Calculated properties

When orthorhombic Bi₂Mg₃O (No. 63) is calculated with r²SCAN+rVV10, the formation energy is -1.03 eV/atom.
When monoclinic SSiTe (No. 14) is calculated with DFT (r2SCAN), the formation energy is -0.41 eV/atom.
We ran DFT (r2SCAN) on Tm2Te3 (Fddd) and found that its formation energy is -1.65 eV/atom.
When orthorhombic Ga₂Ge₂S₅ (No. 33) is calculated with DFT (r2SCAN), the formation energy is -0.56 eV/atom.
We ran r²SCAN+rVV10 on tetragonal CaCdSr (No. 129) and found that its formation energy is -0.24 eV/atom.
When tetragonal Bi₂ClDyO₄ (No. 123) is calculated with r²SCANh, the formation energy is -2.24 eV/atom.
We ran optB88-vdW on hexagonal H₃Nb₄S₆Se₂ (No. 194) and found that its formation energy is -0.93 eV/atom.
When monoclinic GaGeNSr₂ (No. 11) is calculated with DFT (r2SCAN), the formation energy is -0.81 eV/atom.
We ran DFT (r2SCAN) on orthorhombic In₃Mg₂Y (No. 65) and found that its formation energy is -0.38 eV/atom.
When hexagonal AsC₄Ti₆ (No. 194) is calculated with DFT (r2SCAN), the formation energy is -0.93 eV/atom.
We ran DFT (r2SCAN) on trigonal LaMg₂P₂ (No. 164) and found that its formation energy is -1.16 eV/atom.
When hexagonal Lu₅NiPb₃ (No. 193) is calculated with DFT (r2SCAN), the formation energy is -0.55 eV/atom.
When monoclinic MoSe₄TiV (No. 8) is calculated with DFT (r2SCAN), the formation energy is -0.99 eV/atom.
When cubic In₃O₁₂Sb₅ (No. 217) is calculated with DFT (r2SCAN), the formation energy is -1.57 eV/atom.
When tetragonal Co₄Ge₇Zr₄ (No. 139) is calculated with DFT (r2SCAN), the formation energy is -0.56 eV/atom.
We ran DFT (r2SCAN) on Fe2As (P4/nmm) and found that its formation energy is -0.03 eV/atom.
We ran DFT (r2SCAN) on orthorhombic GaIrSc₂ (No. 47) (spin-paired calculation) and found that its formation energy is -0.89 eV/atom.
We ran DFT (r2SCAN) on tetragonal CsHg₂Tl₉ (No. 141) and found that its formation energy is -0.07 eV/atom.
When monoclinic Pb₃Se₂₄Tb₁₄ (No. 5) is calculated with r²SCAN+rVV10, the formation energy is -1.94 eV/atom.
We ran DFT (r2SCAN) on monoclinic Bi₅In₂O₁₂ (No. 12) and found that its formation energy is -1.27 eV/atom.
When CuPt2Se4 (Fd-3m) is calculated with r²SCAN+rVV10, the formation energy is -0.34 eV/atom.
When SrAl2O4 (P21/c) is calculated with DFT (r2SCAN), the formation energy is -3.33 eV/atom. Experiment gives SrAl2O4 (P21) a formation enthalpy of -2325 kJ/mol (298 K, Barin's thermochemical tables).
We ran r²SCAN+rVV10 on tetragonal Cu₄Se₄Ti (No. 121) and found that its formation energy is -0.56 eV/atom.
When RbCuO2 (Cmcm) is calculated with r²SCAN+U, the formation energy is -1.12 eV/atom.